At the PET-OMat-S (machine-learned potential) level, F6 Ni1 Rb2 (Fm-3m, cubic) shows an atomic volume of 17.6 Å3/atom. Experiment gives F6 Ni1 Rb2 (Fm-3m) a volume of 16.83 Å³/atom (diffraction). At the vdW-DF-C09 level, LiTaN2 (I-42d) shows an E_f of -1.30 eV atom⁻¹. According to PET-MAD-S 1.6+D3(BJ) (machine-learned potential), Ba2AgSb (R3m) has an atomic volume of 42.8 Å3/atom. According to GGA-PBEsol, NiAlP (F-43m) has a DOS near EF (about ±0.2 eV) of 0.184 states/eV per atom, a Fermi velocity averaged over the Fermi surface of 4.858 10⁵ m/s, a G_VRH of 51.12 GPa, a Young's modulus E in the Hill approximation of 137.6 GPa, a C11 of 184.1 GPa and a C12 of 130.5 GPa. According to r2SCAN meta-GGA, YRuIr (Imma) (+3% biaxial strain in the (001) plane) has a DOS near EF (about ±0.2 eV) of 0.968 states/eV per atom, an elastic strain energy of 20.27 meV atom⁻¹ and a direction-averaged in-plane stress σip (positive for tension) of 5.997 GPa. According to GGA-PBEsol, Ag2ZnSnS4 (I-42m) (+1% biaxial strain in the (001) plane) has an elastic strain energy of 0.767 meV atom⁻¹ and a direction-averaged in-plane stress σip (positive for tension) of 0.548 GPa. At the r2SCAN meta-GGA level, Cu2 O3 (Fdd2, orthorhombic) shows a G_VRH of 54.37 GPa, a Young's modulus E in the Hill approximation of 141.2 GPa, a Poisson's ratio (Hill) of 0.298, a polycrystalline longitudinal sound velocity of 5.649 km/s and a transverse wave speed cT in a polycrystalline solid of 3.028 km/s. According to HSE06 hybrid DFT, At2 H4 Li5 Rb1 (C222, orthorhombic) has a theoretical bandgap of 3.92 eV. At the PET-OMAD-S (machine-learned potential) level, Hf2RuCu (Fm-3m) (remark: without LO-TO splitting) shows a highest optical phonon frequency at Γ of 156 cm⁻¹. According to r2SCAN meta-GGA, 211 MAX phase V2AlC has a DOS near EF (about ±0.2 eV) of 0.544 states/eV per atom. According to HSE12s+SOC, Pd2 Ti3 W1 (Cmmm, orthorhombic) (at a pressure of 4.5 GPa) has an atomic volume of 15.2 Å3/atom. At the DFT-LDA level, Cl6 In2 Ti1 (C2/m, monoclinic) (remark: doubtful) shows a CBM effective mass of 1.21 mₑ. At the r2SCAN meta-GGA level, Ge4 Pb5 Si3 (P3m1, trigonal) (lattice fixed to that of Sn5Ge4Si3) shows a DOS near EF (about ±0.4 eV) of 0.226 states/eV per atom. At the GGA-PBEsol level, B3 N2 P1 (I-4m2, tetragonal) shows an atomic volume of 7.6 Å3/atom. According to SG4, B1 Cu2 In1 Se4 (I-4, tetragonal) has a C13 of 66.52 GPa, a C33 of 107.2 GPa, a C44 of 38.28 GPa, a Poisson's ratio (Hill) of 0.333, a polycrystalline longitudinal sound velocity of 4.479 km/s and a transverse wave speed cT in a polycrystalline solid of 2.242 km/s. According to PET-OMat-S (machine-learned potential), C1 Ir1 Mg1 Ni2 (P4/mmm, tetragonal) has a G_VRH of 75.52 GPa, a Young's modulus E in the Hill approximation of 199.8 GPa, a C11 of 286.4 GPa, a C12 of 115.4 GPa, a C13 of 112.6 GPa and a C33 of 477.8 GPa. At the GGA-PBEsol level, 2H delafossite CuAlO2 (-4.5% axial strain along [1-100] at fixed cross-section) shows an elastic strain energy of 22.00 meV atom⁻¹ and a σ (uniaxial, tension positive) of -15.42 GPa. At the HSE06 hybrid DFT level, Cd3 In1 (Pm-3m, cubic) (remark: without LO-TO splitting) shows a highest optical phonon frequency at Γ of 115 cm⁻¹. According to mBJ, YSH (P-6m2) (+1.6% biaxial strain in the (11-20) plane) has a theoretical bandgap of 2.83 eV. At the HSE06 hybrid DFT level, Na2SiSO6 (R3) shows a theoretical min. direct gap of 6.464 eV. According to r2SCAN meta-GGA, Ni1 Pd1 Sn1 Ti1 (F-43m, cubic) has a crystallographic density Dx of 8.977 g/cm^3, an average nearest-neighbor distance ⟨dNN⟩ of 2.711 angstrom, a length of lattice vector a of 6.261 angstrom and an average distance from the Sn site to its 8 nearest neighbors of 2.711 angstrom. According to rev-vdW-DF2, B2 FeSi (biaxial ε∥ = -1%, (111) plane) has a DOS near EF (about ±0.2 eV) of 0.356 states/eV per atom, an elastic strain energy of 2.058 meV atom⁻¹ and a direction-averaged in-plane stress σip (positive for tension) of -3.364 GPa. According to PET-OMat-S (machine-learned potential), Mg2CuGaSe4 (I-42m) has a G_VRH of 21.30 GPa, a Young's modulus E in the Hill approximation of 56.17 GPa, a C11 of 68.96 GPa, a C12 of 42.83 GPa, a C13 of 42.41 GPa and a C33 of 72.07 GPa. According to GGA-PBEsol, As1 Na1 Se2 (R-3m, rhombohedral) (remark: doubtful) has a low-frequency dielectric constant of 65.9.